{"formula": "tetragonal NaMnVF6", "sg": "P42nm", "case": "-0.5% equibiaxial strain in (001)", "xc": "r2SCAN", "volume [Å³/atom]": 12.6}
{"formula": "α-quartz silica", "sg": "P3221", "case": "-1% equibiaxial strain in (0001)", "experiment": "unstrained SiO2 (P3121): volume = 12.58 Å³/atom (diffraction)", "xc": "Tersoff (force field)", "volume [Å³/atom]": 13.6}
{"formula": "trigonal PbSi5C6", "sg": "P3m1", "xc": "GFN1-xTB (tight binding)", "volume [Å³/atom]": 12.2}
{"formula": "monoclinic Ti2ZrMoSi4", "sg": "Pm", "case": "uniaxial strain ∥ [001]: -3%", "xc": "PBE", "volume [Å³/atom]": 15.2}